formula & space group & case & method & remark & result & experiment \\
\hline
full-Heusler Rh$_2$FeSn & Fm$\bar{3}$m, No. 225 & - & PBEsol & - & average volume per atom 15 Å³/atom & - \\
Ge$_4$S$_7$Se & P3m1, No. 156 & +1% biaxial strain in the (0001) plane & PBE+D3 & - & strain-induced change in total energy 1.910 meV/atom; average in-plane stress (σ$_{xx}$ + σ$_{yy}$)/2 (tensile > 0) 1.441 GPa & - \\
tin dioxide & C2/c, No. 15 & - & r²SCAN & - & calculated energy band gap 1.2 eV & SnO2 (rutile, P42/mnm): band gap 3.8 eV (powder, UV-vis-NIR diffuse reflectance) \\
Pb$_3$SnNb$_2$O$_9$ & P$\bar{3}$m1, No. 164 & - & PBE & doubtful: it includes the strain energy of another functional's geometry & ΔH$_f$ -1.8 eV atom⁻¹ & - \\
In$_2$Al$_5$P$_2$As$_5$ & R3m, No. 160 & - & PBE & - & ΔH$_f$ -0.4 eV atom⁻¹ & - \\
alpha-tin & Fd$\bar{3}$m, No. 227 & - & PBEsol & - & Poisson's ratio (Voigt–Reuss–Hill average) 0.281; hardness (Vickers, empirical estimate) 3.287 GPa; polycrystalline longitudinal sound velocity 3.549 km s⁻¹; transverse acoustic velocity v$_T$ in polycrystalline form 1.960 km s⁻¹; θ$_D$ from the mean sound velocity 199.2 K & Debye temperature 210 K (gray); Sn (I41/amd): Poisson's ratio 0.33 (293 K, annealed), longitudinal speed of sound 3.32 km/s (293 K, isotropic solid), transverse speed of sound 1.67 km/s (298 K); Sn (bct, I41/amd): Vickers hardness 5 kgf/mm² (annealed) \\
rock-salt zinc oxide & - & - & LDA & - & calculated energy band gap 0.7 eV & ZnO (P63mc): band gap 3.37 eV (300 K) \\
AgCuIn4 & I422 & - & PBEsol & without LO-TO splitting & maximum zone-center phonon frequency (no LO-TO splitting) 192 cm⁻¹ & - \\
WMoS$_2$Se$_2$ & Pm, No. 6 & -4.5% biaxial strain in the (001) plane, other dimensions held & GW (G0W0 from PBE) & doubtful & calculated energy band gap 1.1 eV & WMoS2Se2 (alloy, P63/mmc): optical gap 1.74 eV (nanostructure, UV-Vis absorbance) \\
FeCoNi$_2$ & Pmmm, No. 47 & -3% biaxial strain in the (001) plane & PBEsol & - & spin polarization near the Fermi level -64.02 %; highest spin magnetic moment among all atomic sites 2.563 Bohr magnetons; average in-plane stress (σ$_{xx}$ + σ$_{yy}$)/2 (tensile > 0) -15.87 GPa & - \\
Zr$_2$WVO$_8$ & Cmmm, No. 65 & -1% biaxial strain in the (001) plane & HSE06 & - & net magnetization 0.2 μB/atom & - \\
InGa$_3$Sb$_4$ & R3m, No. 160 & - & PBE & - & average volume per atom 32 Å³/atom & - \\
TiW2NbSi4 & Pmm2 & +1% uniaxial strain along [010] & LDA & - & calculated energy band gap 0.0 eV & - \\
V$_3$Mn$_3$Pb$_2$ & Pm, No. 6 & - & MACE-MPA-0 (machine-learned potential) & - & lowest optical phonon frequency at Γ (imaginary shown as negative) 49.07 cm⁻¹ & - \\
In$_5$PAs$_4$ & Cm, No. 8 & -1.5% biaxial strain in the (001) plane & r²SCAN & - & calculated minimum direct energy gap 0.286 eV & - \\
zirconium nitride & P6$_3$/mmc, No. 194 & - & AM05 & - & N(E) within ~0.2 eV of E$_F$ 0.263 states/eV per atom & - \\